DFT results

When cotunnite-type strontium dihydride (Pnma, no. 62) (-1.2% (001) biaxial strain) is calculated with DFT (PBE), the lowest optical phonon at the zone centre (negative if imaginary) is 75.61 cm⁻¹, the mean electronic relative permittivity is 4.110 and the long-wavelength refractive index (mean over directions) is 2.027.
When Al3GaSb2As2 (Cmm2, no. 35) (+3.6% (001) biaxial strain) is calculated with DFT (PBEsol), the calculated band gap is 0.2 eV.
When an atomically thin sheet of HfVS4 (uniaxial ΔL/L_0 = -0.8% along the in-plane direction orthogonal to a shortest lattice vector) is calculated with DFT (PBEsol), the net magnetic moment is 0.2 μB/atom.
When TiMoS4 (P-6m2, no. 187) is calculated with DFT-LDA (remark: doubtful), the density of states within about 0.2 eV of the Fermi level is 0.199 states/eV per atom.
When Cd3PBi (Cmme) is calculated with DFT (PBEsol) (remark: doubtful), the density of states within about 0.2 eV of the Fermi level is 0.337 states/eV per atom.
We ran DFT (PBE) on layered perovskite SRO214 (+3% biaxial strain in (100), no Poisson relaxation) and found that its mean distance to the nearest neighbour is 2.178 Å, its shortest distance from O to its first shell of neighbours is 1.940 Å and its longest distance from O to its first shell of neighbours is 2.126 Å.
We ran DFT (r2SCAN) on MoOS (P4/nmm, no. 129) and found that its density of states within about 0.2 eV of the Fermi level is 0.540 states/eV per atom.
When Hf5ZrN6 (P-62m, no. 189) (uniaxial strain ∥ [0001]: +2.25%) is calculated with CHGNet 0.3.0 (machine-learned potential), the volume is 12 Å³/atom.
We ran MACE-MPA-0 (machine-learned potential) on Ni3Si (Pm-3m) and found that its longitudinal speed of sound in a polycrystal is 6.565 km/s, its transverse speed of sound in a polycrystal is 3.507 km/s and its elastic Debye temperature is 528.1 K.
When KCuF2 (P4/mmm, no. 123) is calculated with PBE+D3(BJ) (remark: doubtful), the density of states within about 0.2 eV of the Fermi level is 0.181 states/eV per atom.
When Y2ScTaO7 (Cmmm) is calculated with MACE-MPA-0 (machine-learned potential), the lowest optical phonon at the zone centre (negative if imaginary) is -217.5 cm⁻¹.
We ran DFT (PBE) on MnFeCo3Ni3 (R-3m) and found that its density of states within about 0.2 eV of the Fermi level is 1.133 states/eV per atom, its spin polarisation near the Fermi level is -17.37 % and its largest spin moment on one atom is 2.748 μB.
When cubic YSn3 (uniaxial strain ∥ [111]: -2.4%) is calculated with DFT (r2SCAN), the mean Fermi velocity is 7.513 10⁵ m/s, the energy relative to the unstrained cell is 3.103 meV/atom and the uniaxial stress, positive in tension is -1.623 GPa.
We ran GLLB-SC on PbSnF2Cl2 (P4mm, no. 99) and found that its calculated band gap is 4.4 eV.
When hexagonal-diamond Ge (P63/mmc) (-1.5% uniaxial strain along [11-20]) is calculated with DFT (PBEsol), the mean transverse strain is 0.242 %.
When magnesium metasilicate (Ibam, no. 72) is calculated with MACE-MPA-0+D3(BJ) (machine-learned potential), the formation energy is -3.0 eV/atom. Experimentally, MgSiO3 (phase not stated) has a formation enthalpy of -370.2 kcal/mol (298 K).
When PdNiSi2 (Pmn21, no. 31) (uniaxial strain ∥ [010]: -2.4%) is calculated with DFT (PBEsol) (remark: doubtful: the k-mesh, or the interpolation on it, may be too coarse), the density of states within about 0.2 eV of the Fermi level is 0.246 states/eV per atom.
When zinc-blende ZnTe is calculated with PW91, the volume is 29 Å³/atom. Measurements on ZnTe (F-43m) find a volume of 28.22 Å³/atom (diffraction).
When Co2PAs2Cl (P21) is calculated with DFT (PBEsol), the formation energy is -0.3 eV/atom.
When AlNb2 (P63/mmc) is calculated with DFT (PBE), the density of states within about 0.2 eV of the Fermi level is 0.739 states/eV per atom.
When Ga2SeTe2 (R-3m) (on the lattice of Sb2SeTe2) is calculated with SCAN, the calculated band gap is 0.0 eV. Experiment gives unstrained Ga2SeTe2 (defect zincblende with ordered vacancy planes, F-43m) a band gap of 1.22 eV (optical transmission and reflectance).
When Sb2GeO5 (Cmc21, no. 36) is calculated with HSE06@PBE, the calculated band gap is 3.4 eV.
When Sc2InGaO6 (P-3m1, no. 164) (uniaxial strain ∥ [0001]: +0.75%) is calculated with DFT (PBE), the volume is 13 Å³/atom.
We ran DFT (PBE) on YScMn2O6 (P-3m1, no. 164) and found that its net magnetic moment is 0.8 μB/atom.
When titanium(IV) oxide (P3221, no. 154) (+2.4% (11-20) biaxial strain) is calculated with DFT (PBEsol) (remark: doubtful), the mean electron effective mass is 1.15 m_e. As measured, unstrained TiO2 (anatase, I41/amd) has an electron mass of 1 m_e (single crystal).
When LuYO3 (P3m1) is calculated with SevenNet-l3i5 (machine-learned potential), the bulk modulus is 145 GPa.
We ran DFT (PBEsol) on B2NAs (P3m1, no. 156) (in the B2NP lattice) and found that its bulk modulus is 272 GPa.
We ran DFT-LDA on Ba2TiSnO6 (P4/mmm, no. 123) (-0.5% (001) biaxial strain) and found that its mean electron effective mass is 0.27 m_e.
When NbRuCoAl (P4mm) (-0.8% biaxial strain in the (001) plane) is calculated with DFT (PBEsol) (remark: without LO-TO splitting), the highest zone-center phonon frequency is 378 cm-1.
When LaOBiTe2 (P4/nmm) is calculated with r²SCAN+rVV10, the volume is 29 Å³/atom.
We ran PBE+D3 on Ga4Te3Se (P3m1, no. 156) and found that its calculated band gap is 0.3 eV.
When Sn2GeSi (P3m1, no. 156) is calculated with PBEsol0 (remark: doubtful: the run may have ended in a false, metastable or unconverged electronic or spin state), the calculated band gap is 0.0 eV.